SnO2 (tin(IV) oxide) in Fd-3m by DFT-PBEsol => computed Eg^dir 1.594 eV; vs experimental value: SnO2 (P42/mnm): band gap 3.47 eV (298 K)
ordered Mg0.8Hg0.2O in Immm by DFT-PBE => computed Eg^dir 1.770 eV
CdGa3O12Sc3Zn2 in Cm, under uniaxial strain of -1% in the [010] direction by AM05 => computed Eg^dir 2.298 eV
Ge3Hf3N8 in P-6, ε_biax = -1% in the (0001) plane by HSE06@PBE => computed Eg^dir 2.878 eV
LaLiOS in P4/nmm by DFT (r2SCAN) => computed Eg^dir 3.668 eV
Sn2ZrTiO6 in Amm2 by GW (G0W0@PBE) => computed Eg^dir 2.277 eV
Ta2O5 (tantalum(V) oxide) in Cmmm by DFT (r2SCAN) => computed Eg^dir 3.278 eV; vs experimental value: Ta2O5 (Amm2): band gap 4.0 eV (powder, diffuse reflectance)
KLaO6Ti2 in P4/mmm, keeping the KLaHf2O6 lattice by hybrid DFT (HSE06) => computed Eg^dir 3.207 eV
BaCaCl2F2 in R-3m, external pressure of 1 GPa by HSE06@PBE => computed Eg^dir 5.340 eV
ordered W0.5Mo0.5Te2, two-dimensional structure by DFT-PBE => computed Eg^dir 1.072 eV
CdSSeZn in Pmm2, ε_biax = +0.8% in the (001) plane by HSE06@PBE => computed Eg^dir 1.766 eV; vs experimental value: Cd0.5Zn0.5S0.5Se0.5 (wurtzite, P63mc): band gap 2.45 eV (film, 300 K, optical transmission)
sillimanite (Al2SiO5) in Pnma by DFT (LDA) => computed Eg^dir 4.956 eV; vs experimental value: band gap 9.1 eV (single crystal, XPS valence edge plus core-level electron energy loss onset)
α-PbO2-type germanium oxide in Pbcn by DFT-PBEsol => computed Eg^dir 1.899 eV; vs experimental value: GeO2 (rutile, P42/mnm): band gap 4.68 eV
MoS2Te2W in P3m1, ε = +1.6% along [1-100], all other strain components zero by HSE06@PBE => computed Eg^dir 1.782 eV
corundum-type Mg4O9Ta2 by DFT (LDA) => computed Eg^dir 4.196 eV
4H-SiC in P63mc, +0.5% biaxial strain in the (0001) plane by GLLB-SC => computed Eg^dir 4.751 eV; vs experimental value: unstrained SiC (3C, F-43m): smallest direct gap 6.0 eV (298 K)